Calculated properties

Crystal	Space group	System	Method	Remark	Result	measured
Ag2CuS4Si	No. 82	-	rMS-RPBEl	doubtful: the average over energy may be far from the value at the Fermi level itself, and can even change the other way	density of states within about 0.4 eV of the Fermi level 0.576 states/eV per atom	-
anatase (O2Ti)	-	neutral V(Ti), 30-site supercell	r2SCAN	-	mean outward shift of the defect site's first shell of neighbours 0.216 Å; largest shift of a host atom 0.478 Å	-
GeSi2Sn2	No. 2	-	r2SCAN	-	lattice constant a 4.178 Å; lattice constant b 5.967 Å; lattice constant c 11.03 Å	-
La2O (110)	No. 123	7.7 Å thick	r2SCAN	-	surface energy 0.7 J/m²	-
LaPt2ScZr	No. 22	-	PBEsol	-	bulk modulus 114 GPa	-
Cu2NiSc3 (010)	No. 65	20.2 Å thick	LDA	doubtful: it includes the strain energy of another functional's geometry	surface energy 1.5 J/m²	-
Cu3Nb3NiTi	No. 25	-	PBEsol	-	volume 14 Å³ per atom	-
B4Gd	No. 127	N(B) (site 3 of 3), site fraction 1/32	HSE06	-	density of states within about 0.4 eV of the Fermi level 0.116 states/eV per atom; spin polarisation near the Fermi level -1.23 %; net spin moment of the cell 56.28 μB; largest spin moment on one atom 7.022 μB	-
Cl2N3SSeV	No. 2	-	r2SCAN+D3(BJ)	-	hole mass (harmonic mean over directions) 2.631 m_e; energy of mixing from VS2N3Cl2 and VSe2N3Cl2 in the P-1 structure -16.02 meV/atom	-
Br6HfV	No. 162	neutral Li(i), pure-element reservoirs, 24-atom supercell	r2SCAN+D3(BJ)	-	formation energy -1.4 eV	-
Ag2Br6Ru	No. 148	2D slab, 2-layer	BEEF-vdW	-	cleavage energy 0.2 J/m²	-
PtSe8Sn2Ta	No. 6	2D slab, 2-layer	rVV10	-	calculated band gap 0.0 eV	-
Ag2GeSiSr	No. 107	As(Si), site fraction 1/5	r2SCAN	-	lattice constant a 4.421 Å; lattice constant c 10.75 Å; mean distance from the doped site to its 5 nearest neighbours 2.718 Å; change in volume per atom 1.050 %	-
CoSb2Y	No. 129	neutral V(Co), 32-site supercell	PBEsol	-	mean outward shift of the defect site's first shell of neighbours -0.149 Å; largest shift of a host atom 0.161 Å	-
Mg5Y3	No. 65	Zn(Mg) (site 3 of 3), site fraction 1/20	HSE06	-	density of states within about 0.4 eV of the Fermi level 0.614 states/eV per atom	-
AlNiRh2 (110)	No. 225	8.3 Å thick	HISS	-	work function 4.7 eV	-
Sc3Sn3Si2	P-62m	-	PET-OMAD-S (machine-learned potential)	-	shear modulus (Hill average) 22.41 GPa; Young's modulus (Hill average) 60.95 GPa; elastic constant C11 104.2 GPa; elastic constant C12 72.92 GPa; elastic constant C13 52.20 GPa; elastic constant C33 95.05 GPa	-
AsCu3S4	No. 215	Se(S), site fraction 1/16	r2SCAN	-	density of states within about 0.4 eV of the Fermi level 0.350 states/eV per atom	-
GaAlN2	Cm	-	HSE06@PBE	-	calculated widest gap near the Fermi level 4.285 eV; calculated gap between filled and empty levels 4.285 eV	-
NiSi2Zr (001)	No. 63	13.4 Å thick	r2SCAN	-	mean distance to the nearest neighbour 2.373 Å; distance between the film's outermost nuclei 11.80 Å; shortest distance between two atoms 2.166 Å	-
Cu2In2Sb (010)	No. 12	11.5 Å thick	PBEsol	-	density of states within about 0.2 eV of the Fermi level 0.367 states/eV per atom	-
TeBiCl	Cmc21	-	r2SCAN+D3(BJ)	-	electron effective mass 0.22 electron masses	TeBiCl (P63mc): electron mass = 0.2 m_e (doped, in the basal plane, Shubnikov-de Haas oscillations)
AsSc5Se4	No. 71	-	HSE06	doubtful: it includes the strain energy of another functional's geometry	formation energy -1.7 eV per atom	-
Ga8NiPt5Sr2	No. 74	large pair separation	r2SCAN+rVV10	-	density of states within about 0.4 eV of the Fermi level 0.403 states/eV per atom; interaction energy of the pair (negative for attraction) -0.036 eV	-
AlPt3	No. 221	Au(Pt), site fraction 1/24	PBEsol	-	density of states within about 0.4 eV of the Fermi level 0.573 states/eV per atom	-
GaSc5Te4 (100)	No. 87	9.1 Å thick	HSE06	-	density of states within about 0.2 eV of the Fermi level 0.518 states/eV per atom	-
ZrPd2Si2	Cmc21	neutral Zr vacancy, 30-atom cell	r2SCAN	-	density of states within about 0.4 eV of the Fermi level 0.407 states/eV per atom	-
PtRh4Ta5 (110)	No. 123	8.0 Å thick	vdW-DF3-opt1	-	work function 4.7 eV	-
RbSc2F7	Cmmm	-	PBEsol	-	bulk modulus 82 GPa	-
CuMoO4	No. 63	-	HISS	-	magnetic moment 0.2 μB per atom	-
Cu2Sn3	-	(0001) slab, ca. 13 Å thick, outermost tin exchanged for antimony	LDA	-	calculated band gap 0.0 eV	-
PdPtGe	P4/nmm	(100) surface, 3.8 Å film	r2SCAN	-	work function 4.9 eV	-